Calculated properties

K2Mg(CO3)2 in R-3m by r²SCAN+D4 => lattice constant a 5.144 angstrom, unit cell dimension c 17.063 angstrom [measured: a = 5.154, c = 17.288 Å (single crystal, synchrotron single-crystal XRD)]
BaTi5O11 in P21/c by DFT-HSE06 => lattice constant a 7.527 angstrom, cell parameter along the b axis 14.060 angstrom, unit cell dimension c 9.937 angstrom, lattice parameter β 130.31 degrees
β-Ag2Te in P21/c by HSE06+D3 => lattice constant a 7.925 angstrom, cell parameter along the b axis 4.361 angstrom, unit cell dimension c 8.921 angstrom, lattice parameter β 123.02 degrees [measured: a = 8.162, b = 4.467, c = 8.973 Å (monoclinic beta phase, P21/c setting, on the paper's own axes)]
8H hexagonal perovskite Ta3Ba4LiO12 by DFT-r2SCAN => lattice constant a 5.798 angstrom, unit cell dimension c 19.141 angstrom [measured: a = 5.802, c = 19.085 Å (diffraction)]
spinel Co2ZnO4 by HSEsol => lattice constant a 7.978 angstrom [measured: a = 8.047 Å (spinel)]
chalcopyrite InAgS2 in I-42d, #122 by rVV10 => lattice constant a 5.957 angstrom, unit cell dimension c 11.467 angstrom [measured: a = 5.828, c = 11.19 Å (chalcopyrite, L.T., 298 K)]
CuLaOTe in P4/nmm, #129 by BLYP => lattice constant a 4.257 angstrom, unit cell dimension c 9.770 angstrom [measured: a = 4.181, c = 9.344 Å]
rutile SnO2 in P42/mnm by rev-vdW-DF2 => lattice constant a 4.791 angstrom, unit cell dimension c 3.231 angstrom [measured: a = 4.74 Å]
ErPdSb (erbium palladium antimonide) in F-43m, #216 by AM05 => lattice constant a 6.460 angstrom [measured: a = 6.472 Å (single crystal, single-crystal X-ray diffraction)]
elpasolite BiNaCs2Cl6 by revPBE => lattice constant a 11.340 angstrom [measured: a = 10.839 Å (cubic double perovskite, single crystal, 300 K, X-ray diffraction)]
Bi12TiO20 in I23 by RPBE => lattice constant a 10.530 angstrom [measured: a = 10.202 Å (293 K, diffraction)]
CeTe3 (cerium telluride) in Cmcm, #63 by BEEF-vdW => lattice constant a 4.454 angstrom, cell parameter along the b axis 26.541 angstrom, unit cell dimension c 4.456 angstrom [measured: b = 26.02 Å (single crystal, X-ray diffraction, on the paper's own axes)]